Computed values

Formula & Symmetry & System & experimental value & Functional & Calculated band gap E_g [eV] \\
\hline
TiTa2RhAl8 & Pmm2 & - & - & PBEsol & 0.0 \\
C4H6N4O3S2 & P-1 & - & - & mBEEF & 3.7 \\
BaMnZnF6 & P312 & - & - & B3LYP & 4.8 \\
IrNi3Si2 & P-6m2 & - & - & HSE06 & 0.0 \\
Pb4SnSe3Te2 & I4mm & - & - & HSE06 & 0.7 \\
chlorine & P21/c & - & - & r2SCAN+D3(BJ) & 2.6 \\
rhombohedral graphite (carbon) & - & +2.4% uniaxial strain along [1-100] & unstrained C (phase not stated): band gap 5.47 eV (indirect) & LDA & 0.0 \\
AgNbWO6 & P-421m & - & - & HSE06 & 3.8 \\
InGaAl6As8 & Cm & - & - & r2SCAN0 & 2.8 \\
Pb2MnGa2O6 & R-3m & at 5 GPa & - & PBEsol & 0.0 \\
silicon disulfide & I4/mcm & on the lattice of SiSe2 & - & TASK & 4.3 \\
Cu3FeSe2S2 & Cmm2 & - & - & optB88-vdW & 0.0 \\
ZrHfSe2Te2 & P2/m & +1.5% uniaxial strain along [100] & - & HISS & 0.2 \\
Ga2AlPAs2 & P3m1 & at 3 GPa & - & PBEsol & 1.1 \\
spinel cadmium indate & - & at 4 GPa & - & B1WC & 2.4 \\
aluminum monoselenide & I4/mmm & - & - & HSE06 & 0.6 \\
Sr4Pd8Bi3Sb & Fmm2 & -3% biaxial strain in the (010) plane & - & HSE06 & 0.0 \\
In2GaAlP4 & P3m1 & - & Al0.25Ga0.25In0.5P (alloy, F-43m): band gap 2.25 eV (disordered alloy, at direct-indirect crossover composition) & r2SCAN+D3(BJ) & 1.2 \\
C12H18Cd2Cl4N6Te2 & P-1 & - & - & OFR2 & 2.0 \\
HfTi4MoSi4 & P4/m & -1.2% uniaxial strain along [110] & - & PBEsol & 0.0 \\
InAl5SbAs5 & P3m1 & - & - & LAK & 1.2 \\
wurtzite GaP & P63mc & +4.5% shear strain between [1-100] and [0001] & GaP (P63mc): band gap 2.19 eV (nanostructure, film, 10 K, photoluminescence excitation) & GLLB-SC & 2.1 \\
MoRu2Co & Cmcm & - & - & LDA & 0.0 \\
RhCu6 & R-3m & - & - & PBEsol & 0.0 \\
NbSn4S8Se2 & P3m1 & - & - & rev-vdW-DF2 & 0.0 \\
Nb2Co4Al3 & P-3m1 & - & - & BEEF-vdW & 0.0 \\
Fe5Pt4 & I4/mmm & spins ferromagnetic & - & PBEsol & 0.0 \\
Cs2Sr2PAs & P4mm & -2.25% biaxial strain in the (001) plane & - & HSE06 & 1.9 \\
CsNa2P & R3m & - & - & HSE06 & 0.6 \\
LiAg3Cd2Ge2S4Se4 & C2 & - & - & PBEsol & 0.3 \\
CuZnTe2 & P3m1 & - & - & HSE06 & 0.0 \\
Sr2Au2PAs & P-6m2 & -1.2% uniaxial strain along [11-20] & - & GAM & 0.0 \\